When CsGaS₂-mC16 is calculated with r²SCAN, the atomic volume is 32 Å3/atom. Measurements on it find a volume of 30.83 Å³/atom (diffraction).

We ran r²SCAN on indium hydroxide [R3̄] and found that its net magnetic moment μ is 0.0 μ_B/atom.

When BiCuOSe [P4/nmm] is calculated with HSE06 with spin-orbit coupling where it matters, averaged at 300 K, over all directions, the average effective mass of holes with the HSE06 hybrid functional is 0.77 m_e. In experiments on BiCuOSe (P4/nmm), the hole mass is 0.8 m_e (polycrystal, 298 K, density-of-states, undoped, single parabolic band analysis with acoustic phonon scattering, Seebeck and carrier concentration).

We ran r²SCAN on Sr₄MoO₆ [R3̄c] and found that its D_calc is 5.42 g/cc, its energy above the convex hull of competing phases is 49 meV per atom and its cohesive energy is 5.49 eV atom⁻¹.